SCAN predicts that NbZrSr2O6 (space group P4/mmm) (starting from the P4/mmm structure) has a computed band gap of 0.00 eV.
PBE predicts that Ba4KSb3O (space group I4/mcm) (uniaxial strain ∥ [001]: -1%) has an atomic volume of 37.3 Å^3/atom.
PET-MAD-S 1.6 (machine-learned potential) predicts that NbTi2Si2Ge (space group P2/m) has a heat of formation of -0.45 eV/atom.
PBEsol predicts that Nb4CP3 (space group Pmmm) (external pressure of 5 GPa) has an atomic volume of 14.4 Å^3/atom.
PBE gives Ti5Te4 (space group I4/m) (external pressure of 2 GPa) a DOS near EF (about ±0.2 eV) of 0.744 states/eV per atom.
PBEsol predicts that MnMgOSe (space group Pm) has a net magnetic moment μ of 0.00 μ_B/atom.
vdW-DF-cx gives α-quartz silicon(IV) oxide (remark: without LO-TO splitting) a highest phonon wavenumber at q = 0 (without LO–TO splitting) of 1090 cm⁻¹. As measured, it has a highest zone-centre phonon of 1157 cm⁻¹ (1.5 K, infrared reflectivity fit).
PBEsol gives PtTi3Si4 (space group Pm) a minimum first-shell coordination distance d_min of Si of 2.426 Å and a maximum first-shell Si–neighbour separation r_max of 2.762 Å.